DFT results

| Crystal | Space group | Case | Method | Remark | Result | experiment |
|---|---|---|---|---|---|---|
| LaPdGa2Si | Imm2 | - | r2SCAN | without LO-TO splitting | highest phonon wavenumber at q = 0 (without LO–TO splitting) 323 1/cm | - |
| Ba2 In1 Sr1 | P4/mmm | - | HSE06 | - | calculated bandgap energy 0.00 eV | - |
| F6 Fe1 Rb1 | R-3m | in the unit cell of RbRuF6 | r2SCAN+SOC | - | net spin moment 0.37 μB per atom | - |
| Ge2 La1 Pt2 Ti1 | P-3m1 | - | SevenNet-l3i5 (machine-learned potential) | without LO-TO splitting | highest phonon wavenumber at q = 0 (without LO–TO splitting) 212 1/cm | - |
| Ta2NbRu6Pt3 | C2/m | at 2 GPa | r2SCAN | - | distance from Nb to its farthest first-shell neighbor 2.769 Å; relative volume change -0.653 % | - |
| Cs2 Rb6 Se1 Te3 | Fmm2 | - | SevenNet-0 (machine-learned potential) | - | Hill shear modulus 4.48 GPa; Young's modulus (Voigt–Reuss–Hill average) 11.82 GPa; max. Γ phonon freq. (computed cell) 72.48 1/cm; E_mix (ref. CsRb3Te2 and CsRb3Se2, both P-4m2) 5.247 meV atom⁻¹; isotropic Poisson ratio (VRH) 0.319; polycrystalline longitudinal sound velocity 2.276 km/s | - |
| Al1 As3 Ga3 P1 | Pmm2 | under uniaxial strain of -0.75% in the [010] direction | PBEsol | doubtful | relative permittivity εr (electronic contribution, averaged over directions) 11.83; n_avg (long-wavelength limit, mean over directions) 3.440 | - |
| CuGa3As2Se2 | P-4m2 | - | HSE06 | - | cell length a 3.990 Å; lattice parameter c 11.34 Å; volumetric mass density 5.339 g/cm^3; mean NN distance 2.442 Å; minimum first-shell distance around Ga 2.446 Å; distance from Ga to its farthest first-shell neighbor 2.459 Å | - |
| Y2Ni2Te | P-6m2 | -1% biaxial strain in the (0001) plane | SevenNet-0 (machine-learned potential) | - | lowest ω_opt(Γ) (< 0 if imaginary) 83.46 1/cm | - |
| Ga5 Ni1 Sc1 | P4/mmm | - | MS2 | - | density of states within about 0.2 eV of the Fermi energy 0.355 states/eV per atom | - |
| Au1 Si1 | Immm | - | AM05 | - | cell volume per atom 17.3 A^3/atom | - |
| Hf2 S1 Se7 Ti2 | P3m1 | -1% isotropic strain within the (0001) plane | rVV10 | - | cell volume per atom 23.5 A^3/atom | - |
| Br1 F2 K1 | C2/m | - | HSE06 | - | max. Γ phonon freq. (computed cell) 478.2 1/cm | - |
| Au2 Sn1 Zn1 | Fm-3m | - | WC | - | density of states within about 0.2 eV of the Fermi energy 0.401 states/eV per atom; average Fermi velocity 11.27 10⁵ m/s | - |
| Co2 Mg1 P2 | I4/mmm | - | HSE06 | - | second-order elastic constant C33 350.5 GPa; second-order elastic constant C44 75.76 GPa; isotropic Poisson ratio (VRH) 0.286; polycrystalline longitudinal sound velocity 7.386 km/s; speed of sound (shear waves, polycrystal) 4.043 km/s; θD from elastic constants 581.7 K | - |
| barium zincate | P3121 | - | SCAN+rVV10 | - | cell volume per atom 16.6 A^3/atom | volume 17.00 Å³/atom (diffraction) |
| Mo1 Pd5 | P-62m | - | PET-OMAD-S (machine-learned potential) | - | Hill shear modulus 72.06 GPa; Young's modulus (Voigt–Reuss–Hill average) 195.2 GPa; second-order elastic constant C11 326.7 GPa; second-order elastic constant C12 177.9 GPa; second-order elastic constant C13 155.8 GPa; second-order elastic constant C33 381.9 GPa | - |
| L21 ScPt2In | - | - | AM05+SOC | - | density of states within about 0.2 eV of the Fermi energy 0.458 states/eV per atom; average Fermi velocity 6.923 10⁵ m/s | - |
| Y1 Zn1 | Cmcm | in the unit cell of YAl | PBEsol | - | mean NN distance 2.874 Å; mean distance d_avg of the 2 nearest atoms from the Zn site 2.705 Å | - |
| ordered WGe0.2Si0.8 | P4/mmm | - | HSE06 | - | calculated bandgap energy 0.00 eV | - |
| calcite calcium carbonate | R-3c | +0.75% isotropic strain within the (10-10) plane | r2SCAN | without LO-TO splitting | highest phonon wavenumber at q = 0 (without LO–TO splitting) 1441 1/cm | CaCO3 (calcite, R-3c): highest zone-centre phonon 1440 cm⁻¹ (powder, film, micro-Raman) |
| Cl5 Cs2 Ge1 I1 | I4mm | +1.5% (110) biaxial strain, out-of-plane dimension fixed | r2SCAN | - | lowest ω_opt(Γ) (< 0 if imaginary) 33.08 1/cm; relative permittivity εr (electronic contribution, averaged over directions) 2.953; n_avg (long-wavelength limit, mean over directions) 1.718 | - |
| Al1 Ga1 In2 Se4 | C2 | - | MACE-MPA-0 (machine-learned potential) | without LO-TO splitting | highest phonon wavenumber at q = 0 (without LO–TO splitting) 341 1/cm | - |
| Sc5In3N8 | Pmmm | - | evGW@r2SCAN | - | calculated bandgap energy 1.94 eV | - |